| Formula | Symmetry | System | Functional | Result | experimental value |
|---|---|---|---|---|---|
| Zr6Os4Hg3 intermetallic | I4/mmm, #139 | compare: mixture | DFT (PBEsol) | V_0 (PBEsol) 18.68 Å³ per atom; E_form at the PBEsol level -0.405 eV/atom | - |
| nickel telluride NiTe3 | P-3m1, #164 | compare: mixture | DFT (PBEsol) | V_0 (PBEsol) 24.00 Å³ per atom; E_form at the PBEsol level -0.136 eV/atom | - |
| Ta3Ru8Sn5 intermetallic | P4/mmm, #123 | compare: mixture | DFT (PBEsol) | V_0 (PBEsol) 15.95 Å³ per atom; E_form at the PBEsol level -0.233 eV/atom | - |
| FGaT (Fe3GaTe2) | P63/mmc, #194 | compare: mixture | DFT (PBEsol) | V_0 (PBEsol) 18.59 Å³ per atom; E_form at the PBEsol level -0.143 eV/atom; highest PBEsol on-site magnetic moment 2.20 Bohr magnetons | - |
| Zr2MoAl3 intermetallic | P63/mmc, #194 | compare: mixture | DFT (PBEsol) | V_0 (PBEsol) 17.57 Å³ per atom; E_form at the PBEsol level -0.398 eV/atom; highest PBEsol on-site magnetic moment 0.00 Bohr magnetons | - |
| strontium yttrium copper fluoride Sr3Y8CuF32 | Cm, #8 | compare: mixture | DFT (PBEsol) | V_0 (PBEsol) 13.45 Å³ per atom; E_form at the PBEsol level -3.895 eV/atom; highest PBEsol on-site magnetic moment 0.68 Bohr magnetons | - |
| strontium yttrium zirconium nitride SrY2Zr6N9 | C2/m, #12 | compare: mixture | DFT (PBEsol) | V_0 (PBEsol) 12.74 Å³ per atom; E_form at the PBEsol level -1.813 eV/atom | - |
| HfTi2O6 | Fddd | compare: mixture | DFT (PBEsol) | V_0 (PBEsol) 12.18 Å³ per atom; E_form at the PBEsol level -3.237 eV/atom | - |
| Ba8ScHf3Ta4O24 | Pm-3m | compare: mixture | DFT (PBEsol) | V_0 (PBEsol) 13.87 Å³ per atom; E_form at the PBEsol level -3.224 eV/atom | - |
| tungsten molybdenum gold silicide W2MoAu2Si5 | Pmmn, #59 | compare: mixture | DFT (PBEsol) | V_0 (PBEsol) 14.34 Å³ per atom; E_form at the PBEsol level -0.345 eV/atom | - |
| SrZn2 | Imma | compare: elements | DFT (PBEsol) | V_0 (PBEsol) 22.52 Å³ per atom; E_form at the PBEsol level -0.215 eV/atom | volume 24.28 Å³/atom (diffraction) |
| niobium pentoxide (Nb2O5) | Pnma, #62 | compare: structure | DFT (PBEsol) | V_0 (PBEsol) 13.98 Å³ per atom; E_form at the PBEsol level -2.671 eV/atom | Nb2O5 (C2/c): volume 11.91 Å³/atom (diffraction); Nb2O5 (phase not stated): formation enthalpy -1905 kJ/mol, or -2.821 eV/atom (298 K) |